How well do first-principles methods describe CsZn4As3 (P4/mmm)?

### Volume
| source | value | notes |
|---|---|---|
| MACE-MPA-0 (machine-learned potential) | 24.29 Å³/atom | calculated |
| r2SCAN+rVV10 | 22.74 Å³/atom | calculated |
| r²SCAN | 23.29 Å³/atom | calculated |
| HSE | 23.69 Å³/atom | calculated |
| GGA-PBEsol | 22.47 Å³/atom | calculated |
| MS1 | 23.49 Å³/atom | calculated |
| GGA-PBE | 24.1 Å³/atom | calculated |
| DFT-LDA | 21.7 Å³/atom | calculated |
| PET-OMAD-S (machine-learned potential) | 22.52 Å³/atom | calculated |
| expt. | 23.08 Å³/atom | 200 K, diffraction |

### Lattice constant a
| source | value | notes |
|---|---|---|
| HSE | 4.202 Å | calculated |
| r²SCAN | 4.172 Å | calculated |
| expt. | 4.179 Å | 200 K, diffraction |

### Lattice constant c
| source | value | notes |
|---|---|---|
| HSE | 10.73 Å | calculated |
| r²SCAN | 10.69 Å | calculated |
| expt. | 10.571 Å | 200 K, diffraction |